DFT results

orthorhombic gallium tantalum oxide (GaTaO4) (Pbcn, no. 60) was studied in DFT-r2SCAN, where its V/N equals 10.5 Å^3/atom.

hexagonal intermetallic KBaBi (P6_3/mmc, no. 194) was studied in DFT-PBEsol, where its V/N equals 39.3 Å^3/atom.

monoclinic indium telluride (In2Te) (C2/m, no. 12) was studied in DFT-PBEsol, where its V/N equals 29.4 Å^3/atom.

monoclinic indium aluminum arsenide (InAl2As3) (Cm, no. 8) was studied in PET-OMAD-S (machine-learned potential), where its V/N equals 24.5 Å^3/atom.

orthorhombic intermetallic Mn3Pt2Ni5 (Pmmm, no. 47) was studied in DFT-PBEsol, where its V/N equals 12.1 Å^3/atom.

Within DFT-HSE06, MnCrAl2B2 (C2/m) is found to have a V/N of 11.1 Å^3/atom.

tetragonal As4CdGaInSi (I-4, no. 82) was studied in vdW-DF3-opt2, where its V/N equals 25.1 Å^3/atom.

orthorhombic silver copper sulfide (AgCuS) (Pnma, no. 62) was studied in DFT-r2SCAN, where its V/N equals 17.8 Å^3/atom. In experiments on AgCuS (Pmc21), the volume is 17.63 Å³/atom (120 K, diffraction).

Within DFT-r2SCAN, Cs2BaHg2S4 (C2/m) is found to have a V/N of 32.5 Å^3/atom.

Sc3Ta2NbC6 (C2/m) was studied in DFT-r2SCAN, where its V/N equals 11.7 Å^3/atom.

Within DFT-HSE06, tetragonal intermetallic NiPt5Al2 (I4/mmm, no. 139) is found to have a V/N of 14.2 Å^3/atom.

L12 Ni3Sn (Pm-3m, no. 221) was studied in DFT-r2SCAN, where its V/N equals 12.6 Å^3/atom. In the lab, it shows a volume of 13.03 Å³/atom (diffraction).

cubic intermetallic Mo6NiGa (Pm-3, no. 200) was studied in DFT-PBEsol, where its V/N equals 14.5 Å^3/atom.

4H-Br2Cd was studied in DFT (LDA), where its V/N equals 27.4 Å^3/atom.

Tl6Cd2BiSb (Pm) was studied in DFT-PBEsol, where its V/N equals 27.6 Å^3/atom.

Within DFT-PBEsol, orthorhombic strontium tantalum nitride (Sr3TaN3) (Cmcm, no. 63) is found to have a V/N of 19.7 Å^3/atom.